We ran TPSS on TiMoCN in P3m1, no. 156 (constrained to the ZrMoCN lattice) and found that its DOS within ~0.2 eV of E_F is 0.913 states/eV per atom and its average v_F is 2.417 10⁵ m/s.
We ran LDA (VWN) on Sc2RuBiO6 in R3, no. 146 ((0001) biaxial strain, ε = +1.5%) and found that its DOS within ~0.2 eV of E_F is 0.508 states/eV per atom, its spin polarization near E_F is -92.67 % and its largest local magnetic moment (spin contribution) is 0.673 Bohr magnetons.
We ran PBE+rVV10L on NiAs-type CrSb in P63/mmc (+2% uniaxial strain along [11-20], other dimensions held) and found that its DOS within ~0.2 eV of E_F is 0.562 states/eV per atom, its average v_F is 4.594 10⁵ m/s, its spin polarization near E_F is 34.62 % and its largest local magnetic moment (spin contribution) is 2.903 Bohr magnetons. In experiments on unstrained CrSb (hexagonal, P63/mmc), the ordered moment is 2.7 μB (for Cr, neutron diffraction).
We ran DFT (r2SCAN) on LuAsSe2Te2 in P-6m2, no. 187 and found that its DOS within ~0.2 eV of E_F is 0.719 states/eV per atom.
When TaCoCu in Imma, no. 74 is calculated with DFT (r2SCAN), the DOS within ~0.2 eV of E_F is 1.151 states/eV per atom.
When Co3Pd3In2Bi2 in Pmm2, no. 25 is calculated with PBE+rVV10L, the DOS within ~0.2 eV of E_F is 0.726 states/eV per atom, the spin polarization near E_F is -24.63 % and the largest local magnetic moment (spin contribution) is 1.319 Bohr magnetons.
We ran DFT (LDA) on SrAg2Hg in Cmcm, no. 63 (under uniaxial strain of +3.6% in the [001] direction, other dimensions fixed) and found that its DOS within ~0.2 eV of E_F is 0.407 states/eV per atom.
We ran DFT (LDA) on Hf2SSeTe2 in P3m1, no. 156 (constrained to the Mo2SSeTe2 lattice) and found that its DOS within ~0.2 eV of E_F is 0.856 states/eV per atom.
We ran DFT-PBEsol on Sr2HfRuO6 in I4/m, no. 87 ((100) biaxial strain, ε = +1%) and found that its DOS within ~0.2 eV of E_F is 0.272 states/eV per atom, its spin polarization near E_F is -93.46 %, its largest local magnetic moment (spin contribution) is 1.382 Bohr magnetons, its E_strain is 2.371 meV per atom and its average in-plane stress (tensile positive) is 3.187 GPa.
When PdCuSn8 in C222, no. 21 (+1.2% strain applied along the [100] axis) is calculated with PBE+SOC, the DOS within ~0.2 eV of E_F is 0.411 states/eV per atom.
We ran DFT-PBE on face-centered cubic platinum and found that its DOS within ~0.2 eV of E_F is 1.881 states/eV per atom, its average v_F is 4.051 10⁵ m/s, its Hill shear modulus is 55.56 GPa, its VRH-averaged elastic modulus E is 155.2 GPa, its c11 is 307.9 GPa and its c12 is 220.4 GPa. Experiment gives it a shear modulus of 62 GPa, a Young's modulus of 170 GPa (fcc), a C11 of 348.7 GPa (single crystal, 300 K, inelastic X-ray scattering) and a C12 of 254 GPa (fcc).
We ran DFT-PBE on HfTiSi2 in Pmc21 (-2% uniaxial strain along [010]) and found that its DOS within ~0.2 eV of E_F is 0.258 states/eV per atom.